Computed values

formula & symmetry & case & method & remark & result & measured \\
\hline
Na2TaNbO6 & R3 & - & MACE-MPA-0 (machine-learned potential) & - & VRH shear modulus G 57.64 GPa; modulus of elasticity (Hill average) 147.3 GPa; C11 208.4 GPa; C12 68.79 GPa; C13 64.16 GPa; C33 186.7 GPa & - \\
Ti2MnOs & Fm-3m & at 3 GPa & DFT (PBEsol) & - & magnetic moment 0.11 Bohr magnetons per atom & - \\
KAlTe2 & P3m1 & at the lattice parameters of AgAlTe2 & DFT (PBEsol) & - & mean nearest-neighbor separation 2.560 angstrom; mean distance d_avg of the 4 nearest atoms from the K site 2.904 angstrom & - \\
wurtzite BP & P6_3mc & - & PET-OMat-S+D3(BJ) (machine-learned potential) & without LO-TO splitting & highest-frequency Γ mode without LO–TO splitting 819 cm^-1 & BP (zinc blende, F-43m): highest zone-centre phonon = 794 cm⁻¹ (300 K, Raman scattering) \\
awaruite (Ni3Fe) & - & at 7.5 GPa & MACE-MPA-0 (machine-learned potential) & - & softest optical mode frequency at q = 0 (negative if unstable) 210.1 cm^-1 & - \\
Pd3Ir2NiSi3 & Pm & - & SevenNet-l3i5 (machine-learned potential) & without LO-TO splitting & highest-frequency Γ mode without LO–TO splitting 403 cm^-1 & - \\
Fe4CoNi & Amm2 & +2.25% shear strain between [010] and [100] & MACE-MPA-0 (machine-learned potential) & - & strain energy 2.414 meV atom⁻¹; shear stress σs 2.925 GPa & - \\
InBAlN3 & P3m1 & - & DFT (PBEsol) & - & orientationally averaged effective hole mass (harmonic average) 0.567 m_e & - \\
Hf2Zr3O10 & I4/mmm & +1% biaxial strain parallel to (001) & DFT (PBEsol) & - & relative change in the (001) interplanar spacing -0.370 % & - \\
InGa3S4 & P3m1 & (0001)-plane biaxial strain: +2%, cell clamped out of plane & rev-vdW-DF2 & - & electron effective mass 0.16 m_e & - \\
Mn2FeSSe2 & P3m1 & - & DFT-LDA & - & average DOS within approximately ±0.2 eV of the Fermi level 0.844 states/eV per atom; spin polarization ratio near the Fermi energy -17.12 %; largest local magnetic moment (spin contribution) 3.559 Bohr magnetons & - \\
Sr2Hf2Pb2Bi & Cc & - & PET-OMAD-S (machine-learned potential) & - & cell volume per atom 29.2 Å^3/atom & - \\
2H-CuInO2 & - & - & DFT (PBE) & - & calculated bandgap 0.39 eV & - \\
Sc2Al3B3N8 & Pm & - & DFT (PBEsol) & - & calculated bandgap 1.99 eV & - \\
MnAs & F-43m & - & DFT (PBEsol) & - & density 5.163 g/cm3; mean nearest-neighbor separation 2.385 angstrom; lattice constant a 5.507 angstrom; minimum distance from Mn to any other atom 2.385 angstrom & MnAs (P63/mmc): density = 6.17 g/cm³ (powder, 293 K) \\
TeMoO6 & P21/m & on the lattice of WMoO6 & rVV10 & - & mean nearest-neighbor separation 1.842 angstrom; mean distance d_avg of the 5 nearest atoms from the Te site 1.965 angstrom & - \\
wurtzite CdS & - & - & DFT-LDA & - & cell volume per atom 24.4 Å^3/atom & volume = 25.12 Å³/atom (diffraction) \\
TiC & Fm-3m & on the lattice of ZrC & DFT (PBE) & - & average DOS within approximately ±0.2 eV of the Fermi level 0.187 states/eV per atom; mean Fermi speed 5.111 10⁵ m/s & - \\
V3GeSe8 & - & sheet, +1.2% equibiaxial in-plane strain & DFT-LDA & - & largest local magnetic moment (spin contribution) 0.010 Bohr magnetons & - \\
ZnGa2SiO6 & I4/m & - & DFT-LDA & - & electron effective mass 0.35 m_e & - \\
10H-SiC & P3m1 & - & PBE+D3(BJ) & - & calculated lowest direct bandgap 3.127 eV & SiC (cubic, F-43m): smallest direct gap = 6.0 eV (300 K) \\
MgZnO2 & Pm & +0.5% biaxial strain in the (001) plane & PET-OMat-S (machine-learned potential) & - & cell volume per atom 10.0 Å^3/atom & - \\
HfWO5 & I4mm & - & DFT (PBE) & - & cell volume per atom 19.7 Å^3/atom & - \\
SnSi5Ge6 & C2 & +3% uniaxial strain along [010], other dimensions held & DFT (PBE) & doubtful: the gap is so narrow that the bands may be inverted & electron effective mass 0.13 m_e & - \\
wurtzite ZnS & P6_3mc & -0.8% biaxial strain parallel to (0001) & HSE06@PBE & - & calculated bandgap 3.47 eV & unstrained ZnS (2H, P63mc): band gap = 3.91 eV (2 K, gap at Gamma) \\
RbKCa2F6 & Fm-3m & +3% uniaxial strain along [001] & r2SCAN+D4 & doubtful & orientationally averaged effective hole mass (harmonic average) 3.776 m_e & - \\
ZrTi2N3 & Immm & - & PET-OMat-S (machine-learned potential) & - & E_form -1.75 eV per atom & - \\
MoAs2 & Pa-3 & - & WC & doubtful: it includes the strain energy of another functional's geometry & relative total energy (C2/m phase taken as zero) 725.5 meV atom⁻¹ & - \\
InGaAlP3 & Cm & -1% uniaxial strain along [010] & DFT (PBEsol) & - & calculated bandgap 1.37 eV & - \\
Bi2Te3 & R-3m & -1% biaxial strain parallel to (0001) & PBE+D3(BJ) & - & orientationally averaged effective hole mass (harmonic average) 0.065 m_e; strain energy 1.357 meV atom⁻¹; average in-plane stress (tensile positive) -0.649 GPa & unstrained Bi2Te3 (R-3m): hole mass = 0.2 m_e (300 K) \\
Fe3AlB & Pm-3m & - & DFT (PBEsol) & - & average DOS within approximately ±0.2 eV of the Fermi level 0.733 states/eV per atom; spin polarization ratio near the Fermi energy -67.13 %; largest local magnetic moment (spin contribution) 1.437 Bohr magnetons & - \\
wurtzite SiGe & P6_3mc & +1% biaxial strain parallel to (0001) & Tersoff (force field) & - & cell volume per atom 21.6 Å^3/atom & - \\